formula  space group  case  measured  theory  remark  result
triclinic C8H16N2O8S2  P-1, no. 2  at 3 GPa  C8H16N2O8S2 (P-1) at ambient pressure: volume 9.32 Å³/atom (295 K, diffraction)  r²SCAN+D3(BJ)  -  average volume per atom 8 Å3/atom
trigonal C2 Lu3  P-3m1, no. 164  -  -  GGA-PBEsol  -  stiffness matrix element C33 80.49 GPa; stiffness matrix element C44 14.56 GPa; Poisson's ratio νH in the Hill approximation 0.258
cubic In4 Pd1 Pt3  Im-3m, no. 229  uniaxial ε_[110] = +1.5%, ε⊥ = 0  -  CHGNet 0.3.0 (machine-learned potential)  -  energy difference ΔE with respect to the unstrained lattice 1.777 meV atom⁻¹; longitudinal stress in uniaxial tension (+) or compression (−) 1.945 GPa
rhombohedral Al3 In4 Sb7  R3m, no. 160  R3m-ordered, unlike-pair fraction 43%  -  r²SCAN  -  formation energy per atom -0.2 eV atom⁻¹
monoclinic In1 K1 Po1  P2_1/m, no. 11  -  -  HSE  doubtful: the k-points may have missed a band edge, or a crossing of bands  calculated bandgap 0.2 eV
VPtSe2Te2  P-3m1  -  -  vdW-DF-cx  doubtful: it includes the strain energy of another functional's geometry  formation energy per atom -0.3 eV atom⁻¹
CrWO4  P-1  -  -  PBEsol+DMFT  -  long-time d-shell moment in the paramagnet (maximum over sites) 2.919 μ_B; instantaneous d-shell moment (maximum over sites) 3.074 μ_B
orthorhombic Hf3 Rh5  Pbam, no. 55  -  volume 15.90 Å³/atom (diffraction)  BLYP  -  average volume per atom 17 Å3/atom